DFT results

ordered ScGa0.5Al0.5O3 [R3, no. 146] by DFT-r2SCAN => volume 10.4 Å³ per atom
PdNi6Cu2Sn3 [P-3m1, no. 164] by optB86b-vdW (remark: doubtful: it includes the strain energy of another functional's geometry) => formation energy -0.19 eV per atom
Pt2S3Se [P3m1] by PET-OMAD-S (machine-learned potential) (remark: doubtful: it includes the strain energy of another functional's geometry) => formation energy -0.41 eV per atom
K2TaNbO6 [P4mm], +1% biaxial strain in the (001) plane by GW (G0W0 from PBE) => theoretical smallest direct gap 3.412 eV
Ba2LaSbO6 [R-3] by DFT-PBEsol => density 6.546 g/cm³, mean distance to the nearest neighbour 2.194 Å, lattice constant a 6.125 Å, lattice constant c 14.79 Å, mean distance from the La site to its 6 nearest neighbours 2.343 Å
Pb2ZrTiO6 [Pmm2], +0.75% biaxial strain in the (010) plane by revPBE => theoretical smallest direct gap 2.397 eV
ordered In0.5Ga0.5P0.5As0.5 [P3m1, no. 156] by DFT (LDA) (remark: without LO-TO splitting) => highest zone-center phonon frequency 349 cm⁻¹
B31 NiSi, -1% axial strain in the [010] direction by DFT-PBEsol => volume 11.8 Å³ per atom [expt.: unstrained NiSi (Pnma): volume = 12.15 Å³/atom (diffraction)]
NiZnGa4 [C2/m, no. 12] by DFT-PBEsol => lattice constant a 7.087 Å, lattice constant b 4.071 Å, lattice constant c 7.171 Å, density 6.870 g/cm³, mean distance to the nearest neighbour 2.434 Å, β of the conventional cell 109.7 °
ordered In0.25Ga0.25Al0.5Sb [Pmm2, no. 25] by DFT-r2SCAN => bulk modulus 52 GPa
α-quartz SiO2, (0001) in-plane biaxial strain of -4.5%, no out-of-plane cell relaxation by DFT-PBEsol => lowest optical phonon at the zone centre (negative if imaginary) 140.5 cm⁻¹, mean electronic relative permittivity 2.617 [expt.: unstrained SiO2 (α-quartz, P3121): electronic permittivity = 2.4]
CoNiCuAl3 [Cmcm, no. 63], at 9 GPa by DFT-PBEsol => density of states within about 0.4 eV of the Fermi level 0.461 states/eV per atom
CuSnTeSe [R3m, no. 160] by DFT-PBE => formation energy -0.16 eV per atom
ZrTe2, sheet, both in-plane lattice constants changed by -1.5% by DFT-PBEsol => work function 4.93 eV
LuScF6 [P-3m1, no. 164] by SevenNet-l3i5+D3(BJ) (machine-learned potential) => formation energy -4.06 eV per atom
Na6O2BrI [P4/mmm], -0.5% biaxial strain in the (100) plane by DFT-PBE => hole mass (harmonic mean over directions) 1.371 m_e, energy relative to the unstrained cell 0.237 meV/atom, mean in-plane stress, positive in tension -0.332 GPa
ZrTi3MoN5 [R3m, no. 160], (0001) in-plane biaxial strain of -2.4%, no out-of-plane cell relaxation by DFT-PBEsol => density of states within about 0.2 eV of the Fermi level 0.344 states/eV per atom, energy relative to the unstrained cell 25.88 meV/atom, mean in-plane stress, positive in tension -18.24 GPa
wurtzite InN [P63mc], +1% biaxial strain in the (0001) plane by GFN1-xTB (tight binding) => lowest optical phonon at the zone centre (negative if imaginary) 67.57 cm⁻¹
Fe [I4/mmm, no. 139] by AM05 => volume 10.1 Å³ per atom [expt.: Fe (Im-3m): volume = 11.78 Å³/atom (diffraction)]
Mg10TlIn [C2, no. 5], (001) plane strained biaxially by -3.6% by DFT-r2SCAN => density of states within about 0.4 eV of the Fermi level 0.357 states/eV per atom, mean in-plane stress, positive in tension -2.285 GPa
AlC [P63/mmc] by DFT-PBEsol => volume 11.4 Å³ per atom
orthorhombic SiS2, (001) plane strained biaxially by +1.6% by r²SCAN+D4 => mean electron effective mass 0.88 electron masses
In7N2P3As2 [Imm2, no. 44] by PET-OMat-S (machine-learned potential) => volume 23.9 Å³ per atom
wurtzite LiF, (11-20) plane strained biaxially by +1% by PBE0@PBE => theoretical smallest direct gap 10.61 eV [expt.: unstrained LiF (Fm-3m): band gap = 14.2 eV]